Computed values

HSE06 predicts that C14H18Br2At2N2 (P-1) has an atomic volume of 15 Å³ per atom.
HSE12s predicts that B2Co3Nb (P6/mmm) (remark: without LO-TO splitting) has a highest phonon wavenumber at q = 0 (without LO–TO splitting) of 733 cm⁻¹.
HSE06 gives C2NiO6Pb (R-3m) a total magnetic moment per atom of 0.2 μB/atom.
r2SCAN gives GaIn3P2Sb2 (Pm) a DOS within ~0.2 eV of E_F of 0.071 states/eV per atom.
DD-RSH-CAM gives CTe2 (Pnma) a computed E_g (direct) of 1.923 eV.
r2SCAN+D3(BJ) predicts that S6Sn2Zr (R-3) has an enthalpy of formation of -1.0 eV atom⁻¹.
r2SCAN+D3(BJ) gives As2SSe2 (R-3m) (-1.2% uniaxial strain along [11-20]) a m_e* of 0.16 m_0.
PET-OMat-S (machine-learned potential) gives CdPb2SnTe4 (Imma) (Imma order with 62% unlike pairs) an atomic volume of 33 Å³ per atom.
mBEEF predicts that RbNaZnO2 (C2/c) (remark: doubtful: it includes the strain energy of another functional's geometry) has an enthalpy of formation of -1.5 eV atom⁻¹.
PBE+U gives Al8Fe4Gd (I4/mmm) an atomic volume of 15 Å³ per atom.
HSE06 predicts that Al2As3In4P3 (P3m1) has a computed VBM–CBM gap of 1.4 eV.
TASK predicts that CuSnCl3 (Pm) (remark: doubtful) has a directionally averaged hole effective mass (harmonic mean) of 1.917 m_0.
r2SCAN gives BPd2 (I4/mcm) a DOS within ~0.4 eV of E_F of 0.364 states/eV per atom.
SevenNet-l3i5 (machine-learned potential) gives CuMgAlSe3 (Cm) a G_Hill of 19.53 GPa, a polycrystalline Young's modulus (Hill) of 52.51 GPa, a Poisson's ratio ν_H in the Hill approximation of 0.345, an isotropic aggregate V_P of 4.488 km/s, a shear sound speed (polycrystalline) of 2.185 km/s and a θ_D^el of 254.1 K.
N12-SX gives FeO6Sr2Ta (P4/mmm) a total magnetic moment per atom of 0.5 μB/atom.
r2SCAN gives La3NbO7 (Cmcm) (+1.2% shear strain between [001] and [100]) an E_strained − E_unstrained of 0.613 meV per atom and a tangential stress of 1.091 GPa.
HSE06 predicts that ramsdellite O2Ti (+1% biaxial strain in the (100) plane) has a computed E_g (direct) of 4.233 eV, an E_strained − E_unstrained of 1.721 meV per atom and a mean in-plane stress σ_∥ (positive = tensile) of 2.405 GPa. In the lab, unstrained O2Ti (anatase, I41/amd) shows a smallest direct gap of 3.98 eV (experiment quoted from earlier work).
HSE06 gives Cs2H4InK (Cm) a computed E_g (direct) of 2.046 eV.
EAM (force field) gives Fe3CoPd4 (C2/m) an atomic volume of 13 Å³ per atom.
r2SCAN gives Br4Cl2Cs2Os (I4/mmm) a calculated density of 4.612 g/cm3, a nearest-neighbor distance averaged over all atoms of 2.729 angstrom, an a-axis lattice constant of 7.643 angstrom, a c-axis length of 10.44 angstrom and an Os-site bond length averaged over the 6 nearest neighbours of 2.454 angstrom.
PBEsol gives Au2Co2HfZn2Zr (P-4m2) an enthalpy of formation of -0.3 eV atom⁻¹.
PBEsol predicts that CoCuNi6 (P4/mmm) has a DOS within ~0.2 eV of E_F of 1.131 states/eV per atom, a spin polarization ratio near the Fermi energy of -70.31 %, a largest single-site spin moment (m_max) of 1.747 μB, a MAE (positive for easy axis) of 0.080 meV per atom, a magnetocrystalline anisotropy energy density (positive for an easy axis) of 1.220 MJ/m³ and an orbital contribution to the magnetic moment of the most magnetic element of 0.083 μB.
SevenNet-l3i5 (machine-learned potential) predicts that InIrMn2 (F-43m) has an isotropic aggregate V_P of 4.024 km/s, a shear sound speed (polycrystalline) of 1.831 km/s and a θ_D^el of 248.0 K.
SevenNet-0 (machine-learned potential) predicts that Co2FeGa3 (P4/mmm) has a G_Hill of 54.86 GPa, a polycrystalline Young's modulus (Hill) of 146.4 GPa, a second-order elastic constant C11 of 187.5 GPa, a second-order elastic constant C12 of 133.9 GPa, a second-order elastic constant C13 of 125.9 GPa and a second-order elastic constant C33 of 178.7 GPa.
r2SCAN gives RbK4CuBi2 (R-3m) a m_e* of 0.17 m_0.
r2SCAN predicts that CaSb (P6_3/mmc) (+4.5% biaxial strain in the (0001) plane) (remark: doubtful: the k-mesh, or the interpolation on it, may be too coarse) has an E_strained − E_unstrained of 30.48 meV per atom and a mean in-plane stress σ_∥ (positive = tensile) of 3.013 GPa.
PET-OMat-S (machine-learned potential) predicts that MoNbTaW (P-43m) has an atomic volume of 17 Å³ per atom.
LDA (VWN) predicts that HI2Nd (R3m) (remark: not the ground state) has a total magnetic moment per atom of 0.8 μB/atom.
r2SCAN+D3(BJ) predicts that PdNb2Se6 (C2/m) (-0.75% biaxial strain in the (100) plane) has a DOS within ~0.2 eV of E_F of 0.508 states/eV per atom, an E_strained − E_unstrained of 0.666 meV per atom and a mean in-plane stress σ_∥ (positive = tensile) of -0.581 GPa.
PBEsol predicts that Co4Pd4Pt5 (I4/m) has a calculated density of 15.33 g/cm3, a nearest-neighbor distance averaged over all atoms of 2.587 angstrom, an a-axis lattice constant of 9.677 angstrom, a c-axis length of 3.788 angstrom and a Co-site bond length averaged over the 12 nearest neighbours of 2.661 angstrom.
PBEsol+SOC predicts that Ir3Ru3V2 (R-3m) has a DOS within ~0.2 eV of E_F of 0.786 states/eV per atom.
PBEsol predicts that Bi3SSc4 (Cmmm) (remark: without LO-TO splitting) has a highest phonon wavenumber at q = 0 (without LO–TO splitting) of 252 cm⁻¹.